Simulation summary

orthorhombic Fe₅Co₃PtNi in Amm2, under biaxial strain of +1% in the (001) plane
functional: PET-OMat-S (machine-learned potential)
volume: 12 Å³/atom

rhombohedral Ni₄GeSi₃ in R3
functional: LDA
volume: 11 Å³/atom

trigonal Sc₂GaAl₃N₆ in P3m1
functional: PET-OMAD-S+D3(BJ) (machine-learned potential)
bulk modulus: 233 GPa

trigonal Ca₃SiS in P3m1
functional: MACE-MPA-0 (machine-learned potential)
formation energy: -0.8 eV/atom

Zn3PBi in Pmm2, +1.6% biaxial strain in the (001) plane
functional: GGA-PBE
remark: doubtful
energy relative to the unstrained cell: 1.806 meV/atom

PbBi2SnO6 in R32, at 6 GPa
functional: r²SCAN
hole mass (harmonic mean over directions): 0.400 m_e

Ga-II in I-43d, under biaxial strain of +1% in the (111) plane
functional: PBE+D4
density of states within about 0.2 eV of the Fermi level: 0.394 states/eV per atom

TaVO5 in Pm
functional: GGA-PBE
volume: 13 Å³/atom
experiment: TaVO5 (Pnma): volume = 16.19 Å³/atom (diffraction)

Mg6CdZnSe8 in Cmmm, -0.5% biaxial strain in the (100) plane
functional: HSE06@PBE
theoretical band gap: 1.2 eV

WAsSe4 in I41/a
functional: PET-OMAD-S (machine-learned potential)
remark: without LO-TO splitting
highest zone-center phonon: 227 cm-1

hexagonal NiSe in P6₃/mmc, with the lattice vectors of NiS
functional: GGA-PBEsol
magnetic moment: 0.0 μB/atom

trigonal Hf₃Zr₂S₃Se₇ in P3m1
functional: MACE-MPA-0+D3(BJ) (machine-learned potential)
remark: without LO-TO splitting
highest zone-center phonon: 314 cm-1

CuAlCl4 in Cmmm
functional: LAK
theoretical smallest direct gap: 1.986 eV
experiment: CuAlCl4 (P-42c): optical gap = 4.39 eV (powder, diffuse reflectance)

Mg3Zn5SSe7 in Pm
functional: GGA-PBE
lattice constant a: 8.204 Å
lattice constant b: 4.097 Å
lattice constant c: 12.29 Å
density: 4.198 g/cm³
mean distance to the nearest neighbour: 2.473 Å
β of the conventional cell: 109.5 °

RuCoAl2 in P4/mmm, at 6 GPa
functional: GGA-PBEsol
theoretical band gap: 0.0 eV

Na2H2SbBr in Pm
functional: GGA-PBE
formation energy: -0.5 eV/atom

hexagonal MoFeCo₂P₂ in P-62m
functional: GGA-PBE
formation energy: -0.6 eV/atom

SnGe3SeTe3 in Cm
functional: LDA
remark: doubtful: the gap is so narrow that the bands may be inverted
electron effective mass: 0.21 m_e

tetragonal MgZnO₂ in P4/mmm, under biaxial strain of +3% in the (001) plane
functional: GGA-PBE
lowest optical phonon at the zone centre (negative if imaginary): 135.2 cm⁻¹
mean electronic relative permittivity: 4.406

bcc Nb, pressure: 2 GPa
functional: vdW-DF-cx
volume: 17 Å³/atom
experiment: Nb (Im-3m) at ambient pressure: volume = 18.56 Å³/atom (diffraction)

monoclinic W₄SeS₇ in Cm, under biaxial strain of -2% in the (100) plane
functional: optB88-vdW
hole mass (harmonic mean over directions): 0.791 m_e

hexagonal Ti₃P₂S₃ in P-62m, under biaxial strain of -1.5% in the (0001) plane
functional: GGA-PBE
lattice constant a: 6.691 Å
lattice constant c: 3.423 Å
density: 3.775 g/cm³
mean distance to the nearest neighbour: 2.419 Å
shortest distance from P to its first shell of neighbours: 2.668 Å
longest distance from P to its first shell of neighbours: 2.668 Å

HfZrN2 in C2/m
functional: r2SCAN+rVV10
theoretical band gap: 0.0 eV

tetragonal ScAlAs₂ in I4₁/amd
functional: GGA-PBE
formation energy: -0.7 eV/atom

CsAuBr2Cl in Cm, at 0.5 GPa
functional: GGA-PBE
theoretical smallest direct gap: 0.584 eV

tetragonal AgPbAs in P4₂/mmc, pressure: 3 GPa
functional: r2SCAN+SOC
remark: doubtful
density of states within about 0.2 eV of the Fermi level: 0.254 states/eV per atom

trigonal HgCdSe₂ in P3m1
functional: PET-OMAD-S+D3(BJ) (machine-learned potential)
lowest optical phonon at the zone centre (negative if imaginary): 18.35 cm⁻¹

tetragonal PbGeC₂ in P-4m2, +1% uniaxial deformation along [110]
functional: HSE06@PBE
theoretical band gap: 1.1 eV

alpha-GeS
functional: rVV10
density: 3.913 g/cm³
mean distance to the nearest neighbour: 2.487 Å
lattice constant a: 10.81 Å
lattice constant b: 3.728 Å
lattice constant c: 4.410 Å
mean distance from the S site to its 3 nearest neighbours: 2.488 Å
experiment: density = 4.24 g/cm³ (orthorhombic, single crystal, calculated from X-ray cell), a = 10.494, b = 3.642, c = 4.305 Å (orthorhombic layered, single crystal, 300 K, single-crystal XRD, on the paper's own axes)

rock salt PbSe in Fm-3m, -2% uniaxial deformation along [111]
functional: HSE06@PBE
theoretical band gap: 0.6 eV
experiment: unstrained PbSe (Fm-3m): band gap = 0.27 eV (powder, diffuse reflectance)

orthorhombic Pb₄SSe₃ in Pmmm
functional: GGA-PBE
remark: doubtful
electron effective mass: 0.15 m_e

trigonal Si₂GeSn in P3m1, under biaxial strain of -1.5% in the (0001) plane
functional: GFN1-xTB (tight binding)
remark: without LO-TO splitting
highest zone-center phonon: 377 cm-1